First-principles data

formula; space group; system; theory; remark; result; expt.
monoclinic C5H5FBrN; P21/m, no. 11; at 6 GPa; rVV10; -; electron band mass 1.24 m0; -
triclinic C10H6S2; P-1, no. 2; at 1 GPa; DFT-LDA; -; calculated energy band gap 2.2 eV; -
tetragonal Pd9MnTa2; I4/mmm, no. 139; +1.2% uniaxial strain along [100]; HSE; not the ground state; "near-Fermi-level density of states (DOS, window half-width ≈ 0.4 eV) 0.391 states/eV per atom; degree of spin polarisation around EF 12.62 %; maximum atom-resolved spin moment 4.568 μB; uniaxial stress σ (positive in tension) 2.739 GPa"; -
tetragonal germanium dioxide; -; -0.5% uniaxial strain along [100]; GGA-PBEsol; -; average volume per atom 9 Å3/atom; unstrained GeO2 (P42/mnm): volume = 9.26 Å³/atom (diffraction)
monoclinic AgHSe; Cc, no. 9; -; B3PW91; -; "strong optical absorption onset E_onset at 10 μm⁻¹ 3.178 eV; spectral reflectance at 589 nm 23.70 %; index of refraction at 589 nm 2.894; 589 nm extinction coefficient 0.094; index of refraction at 193 nm 2.126; 193 nm extinction coefficient 1.232"; -
monoclinic Ta2AlLuO8; P2, no. 3; -; GGA-PBEsol; -; average volume per atom 11 Å3/atom; -
trigonal Hg2Cd4S5Se; P3m1, no. 156; -; PET-OMat-S (machine-learned potential); -; heat of formation -0.5 eV/atom; -
cubic PtTa; Pm-3m, no. 221; -; MACE-MPA-0 (machine-learned potential); -; average volume per atom 17 Å3/atom; -
MnAl4; I4/m; -; r²SCAN; "doubtful; without LO-TO splitting"; highest phonon wavenumber at q = 0 (without LO–TO splitting) 366 cm⁻¹; -
tetragonal Cu2NiCoLa2Si4; P4mm, no. 99; +3% biaxial strain in the (110) plane; DFT-LDA; -; "elastic strain energy 17.10 meV/atom; avg. in-plane stress (+ = tension) 5.761 GPa"; -
rhombohedral Pd3Ni2Co; R32, no. 155; -; OFR2; -; total magnetic moment per atom 0.7 Bohr magnetons per atom; -
rhombohedral Al8PAs5Sb2; R3m, no. 160; +1% biaxial strain in the (11-20) plane; r²SCAN; -; electron band mass 0.35 m0; -
tetragonal NiCaO2; P4/mmm, no. 123; at 4 GPa; DFT-LDA; -; near-Fermi-level density of states (DOS, window half-width ≈ 0.2 eV) 0.674 states/eV per atom; -
hexagonal CdPd2; P63/mmc, no. 194; -; r²SCAN-L; -; heat of formation -0.3 eV/atom; -
tetragonal CuUP2; I4/mmm, no. 139; -; HSE; -; average volume per atom 17 Å3/atom; -
BaCa5ZrO8; Immm; -; MACE-MPA-0 (machine-learned potential); without LO-TO splitting; highest phonon wavenumber at q = 0 (without LO–TO splitting) 569 cm⁻¹; -
monoclinic Pb5Zn3S8; Pm, no. 6; -; GGA-PBEsol; -; heat of formation -0.5 eV/atom; -
rock-salt gallium telluride; Fm-3m, no. 225; +1.5% uniaxial strain along [001]; OFR2; -; calculated energy band gap 0.0 eV; unstrained GaTe (layered, C2/m): band gap = 1.8 eV (0 K)
tetragonal Ga2Hf3; P4/mbm, no. 127; on the lattice of Hf3Si2; r²SCAN; -; "near-Fermi-level density of states (DOS, window half-width ≈ 0.2 eV) 0.993 states/eV per atom; modulus of rigidity (Hill average) 96.15 GPa; Young's modulus E in the Hill approximation 241.6 GPa; single-crystal elastic constant C11 300.0 GPa; single-crystal elastic constant C12 99.35 GPa; single-crystal elastic constant C13 123.0 GPa"; -
hexagonal Na2Zn2GeSn; P-6m2, no. 187; on the lattice of Sr2Zn2GeSn; r²SCAN; -; "single-crystal elastic constant C33 4.12 GPa; single-crystal elastic constant C44 6.55 GPa; VRH Poisson's ratio 0.297; isotropic aggregate VP 2.347 km s⁻¹; speed of sound (shear waves, polycrystal) 1.260 km s⁻¹; Debye temperature (elastic) 140.7 K"; -
monoclinic AlCu4Co2; C2/m, no. 12; -3% biaxial strain in the (001) plane; GGA-PBEsol; -; "near-Fermi-level density of states (DOS, window half-width ≈ 0.2 eV) 0.671 states/eV per atom; maximum atom-resolved spin moment 0.001 μB; avg. in-plane stress (+ = tension) -7.790 GPa"; -
monoclinic Nb2PtSe6; C2/m, no. 12; -; DFT-LDA; -; near-Fermi-level density of states (DOS, window half-width ≈ 0.2 eV) 0.205 states/eV per atom; -
tetragonal Rh2Mo; I4/mmm, no. 139; -; HSE; -; heat of formation -0.2 eV/atom; -
tetragonal Ni4CoRu3; P4/mmm, no. 123; -; PBEsol+DMFT; -; "largest screened d-shell local moment in the paramagnetic phase 1.095 μB; maximum short-time (τ = 0) d-shell moment 1.672 μB; QP mass enhancement 1.980"; -
CsLiTeBr4Cl2; C2; -; GW (G₀W₀@r²SCAN); -; calculated direct band gap 4.621 eV; -
CaB2GeO6; R-3; -; MACE-MPA-0 (machine-learned potential); -; "modulus of rigidity (Hill average) 68.15 GPa; Young's modulus E in the Hill approximation 172.8 GPa; single-crystal elastic constant C11 301.4 GPa; single-crystal elastic constant C12 82.96 GPa; single-crystal elastic constant C13 67.71 GPa; single-crystal elastic constant C33 147.6 GPa"; -
NaLaIn2I6; R3; -; r²SCAN; -; "single-crystal elastic constant C33 14.08 GPa; single-crystal elastic constant C44 5.09 GPa; VRH Poisson's ratio 0.372; isotropic aggregate VP 2.042 km s⁻¹; speed of sound (shear waves, polycrystal) 0.921 km s⁻¹; Debye temperature (elastic) 86.67 K"; -
monoclinic magnesium tin nitride (MgSnN2); Cm, no. 8; -; r²SCAN; -; K0 133 GPa; -
orthorhombic tribromofluoromethane (CBr3F); Pnma, no. 62; -; r²SCAN+D3(BJ); doubtful; electron band mass 1.52 m0; -
monoclinic BiInSi2O7; C2, no. 5; -; MACE-MPA-0 (machine-learned potential); -; heat of formation -2.3 eV/atom; -
monoclinic Ti2Ga2O7; C2/m, no. 12; -; r²SCAN; -; electron band mass 1.36 m0; -
WSe3; P4/mbm; -; HSE06@PBE; -; calculated energy band gap 1.0 eV; -